Calculated properties

YScIn2N4 (R3m), -1% uniaxial strain along [0001] / PET-OMat-S (machine-learned potential) / energy relative to the unstrained cell 1.159 meV/atom / uniaxial stress, positive in tension -2.787 GPa
Ca3Y2ScPt6 (C2, #5) / LDA (remark: doubtful: it includes the strain energy of another functional's geometry) / formation energy -1.00 eV per atom
TiMoN (P4/nmm, #129) / PBEsol / density of states within about 0.2 eV of the Fermi level 0.617 states/eV per atom / shear modulus (Hill average) 127.5 GPa / Young's modulus (Hill average) 329.4 GPa / elastic constant C11 439.5 GPa / elastic constant C12 119.7 GPa / elastic constant C13 199.6 GPa
Pt2B (Fm-3m, #225) / HSE06 / calculated band gap 0.00 eV
CaLa2Zn3 (P4/mmm, #123) / PET-MAD-S 1.6 (machine-learned potential) (remark: without LO-TO splitting) / highest zone-center phonon frequency 164 cm⁻¹
MoTlOCl4 (C2, #5), under biaxial strain of -0.75% in the (100) plane / r2SCAN+rVV10 / longest distance from O to its first shell of neighbours 1.691 Å / strain normal to the (100) plane 0.833 %
Ti4N (Pm-3m, #221) / HISS / calculated band gap 0.00 eV
CoRh3As4 (Pm, #6) / optB88-vdW / volume 15.8 Å³ per atom
AlBrI2 (P-1, #2) / r2SCAN+D3(BJ) / lowest optical phonon at the zone centre (negative if imaginary) 22.17 cm⁻¹
LiScNiPb (F-43m) / rVV10 / formation energy -0.37 eV per atom
WCoPt (Imm2, #44) / HSE06 / formation energy 0.12 eV per atom
3C-AlN, at 3 GPa / HSE06+BSE / refractive index at 589 nm with excitons 2.256 [observed: AlN (wurtzite, P63mc) at ambient pressure: refractive index = 2.25 (at 400 nm)]
Cd4PbS5 (I4/mmm, #139) / PET-MAD-S 1.6 (machine-learned potential) (remark: without LO-TO splitting) / highest zone-center phonon frequency 286 cm⁻¹
Zr2As (P4/nmm, #129) / r²SCAN / lattice constant a 3.919 Å / lattice constant c 7.736 Å / density 7.196 g/cm³ / mean distance to the nearest neighbour 2.791 Å / mean distance from As to its 9 nearest neighbours 2.862 Å
Mg2AsP7 (P1, #1), under biaxial strain of +2% in the (001) plane / PBEsol / calculated smallest direct gap 0.511 eV
NbZr2C (Cmcm), +3% biaxial strain in the (010) plane / r²SCAN / lowest optical phonon at the zone centre (negative if imaginary) -91.13 cm⁻¹
Y3ScPt4 (P4/mmm, #123) / PBEsol / volume 19.7 Å³ per atom
LaGeN2F (Cmcm, #63), uniaxial strain ∥ [100]: -2.4%, transverse dimensions constant / HSE06 / calculated smallest direct gap 2.635 eV / energy relative to the unstrained cell 3.846 meV/atom / uniaxial stress, positive in tension -3.292 GPa
Mo2S3Se (Pm, #6) / PBEsol+SOC / calculated band gap 0.80 eV [observed: Mo2S3Se (alloy, P63/mmc): optical gap = 1.79 eV (1 layer, photoluminescence)]
Ba2Br5 (Ibam, #72) / HSE06 / density of states within about 0.4 eV of the Fermi level 0.169 states/eV per atom
MgAs2O6 (C2/m) / PBEsol / lowest optical phonon at the zone centre (negative if imaginary) 88.50 cm⁻¹ / mean electronic relative permittivity 3.474 / long-wavelength refractive index (mean over directions) 1.864
MgCdPt2In2 (P-4m2) / LDA (remark: doubtful: it includes the strain energy of another functional's geometry) / formation energy -0.45 eV per atom
In4AlGaP2As4 (Cm), +1.5% biaxial strain in the (001) plane / PBEsol / energy relative to the unstrained cell 4.622 meV/atom / mean in-plane stress, positive in tension 1.879 GPa
LaTi2Ni (P4/mmm, #123) / PET-OMat-S (machine-learned potential) / volume 19.0 Å³ per atom